Calculated properties

DFT-r2SCAN predicts that MnPd6Bi (Fm-3m) has a magnetization of 0.00 T and a magnitude of the spin polarisation of the Fermi-level density of states of 0.00 %.
DFT-r2SCAN gives a (012)-oriented PbAlO4B surface (Pnma) a surface energy of 0.78 J/m2.
DFT-r2SCAN predicts that interstitial Li in wadsleyite (Mg2SiO4) (Imma) has a partial atomic volume of a single added Li atom of 11.7 Å^3 and a change in total magnetization of the cell upon insertion of one Li atom of 0.00 μ_B.
DFT-r2SCAN gives a (114)-oriented V2TiB4 surface (Immm) a surface energy of 3.64 J/m2.
r2SCAN+rVV10 predicts that Bi3LaSe6 (P2_1/m) has a crystallographic density D_x of 7.38 g/cm^3, an E_hull (compound itself excluded from the hull) of 29 meV per atom and a cohesive energy per atom of 3.70 eV atom⁻¹.
DFT-r2SCAN gives Ir7HoSr24O48 (P-1) a modulus of elasticity in shear of 46 GPa and a modulus of elasticity of 120 GPa.
DFT-HSE06 gives Zn2SiO4-II a magnetization M of 0.00 μB/atom.
DFT-HSE06 gives Zn2HgSe3 (Cc) a calculated minimum direct energy gap of 1.43 eV.
r2SCAN+U predicts that MgGe4V2O12 (P1) has a calculated band-gap energy of 1.67 eV.
DFT-r2SCAN predicts that Tl2Cs3I7 (I4/mmm) has a formation energy of -1.13 eV atom⁻¹.
r2SCAN+rVV10 predicts that a (110)-oriented BiGa4As3 surface (P-43m) has a CBM depth below vacuum (semi-local functional) of 4.56 eV and a semilocal ionization energy of 4.66 eV.
DFT-r2SCAN predicts that Zn15Mg2Ce2 (R-3m) has a V/N of 16.6 Å³ per atom.
r2SCAN+rVV10 gives a (100)-oriented MgBa3O surface (Pm-3m) a surface energy of 0.48 J/m2.
the study of a defect (r2SCAN, against HSE06's band edges) predicts that the Mg(Al) defect in ordered Ga0.75Al0.25P (P-43m) has a defect formation energy at mid-gap under the most favorable growth conditions of 0.56 eV.
TDDFT on the F centre (PBE0, in an embedded cluster) predicts that Rb4BaI6 (R-3c) has a TDDFT ⟨E_abs⟩ of the F center of 1.84 eV, a position of the lowest-energy component of the F-center band from time-dependent DFT of 1.60 eV and a TD-DFT splitting of the F-centre absorption band of 0.69 eV.
DFT-r2SCAN predicts that the Cu(i) defect in Nb3N (Pnma) has a Cu binding energy (one added atom) of -1.16 eV, a partial atomic volume of a single added Cu atom of 13.3 Å^3 and a change in total magnetization of the cell upon insertion of one Cu atom of 0.00 μ_B.
In the lab, InPtLa (P-62m) shows a band gap of 0 eV (a metal, no gap). DFT-HSE06 predicts that InPtLa (P-62m) has a calculated band-gap energy of 0.00 eV.
DFT-r2SCAN gives Sn7Ge16WO48 (C2) (remark: the magnetic order is undecided) a magnetization M of 0.03 μB/atom.
DFT-r2SCAN gives CuNi2Dy2 (Immm) a modulus of elasticity in shear of 27 GPa and a modulus of elasticity of 76 GPa.
the study of adsorption in HSE06+D4 (starting from r2SCAN's structures) predicts that a (10-10)-oriented Mo3InSe3 surface (P6_3/m) (remark: at this coverage) has an E_ads(H) from HSE06+D4 of 0.78 eV, an OH adsorption energy (HSE06+D4) of -0.18 eV and an E_ads(H) − E_ads(OH) (HSE06+D4) of 0.96 eV.
r2SCAN+rVV10 predicts that AlAgTe2 (I-42d) has a K_0 of 50 GPa.
DFT-r2SCAN gives SnHgCu2Te3Se (Cm) a crystallographic density D_x of 6.54 g/cm^3, an E_hull (compound itself excluded from the hull) of 15 meV per atom and a cohesive energy per atom of 2.82 eV atom⁻¹.
G0W0 from r2SCAN (with r2SCAN's spin-orbit coupling added) predicts that ordered AgGaSe0.5S1.5 (C2) has a calculated G0W0+SOC direct–fundamental gap difference of 0.00 eV.
r2SCAN+rVV10 gives ZrNbN2 (P4/mmm) a formation energy of -1.59 eV atom⁻¹.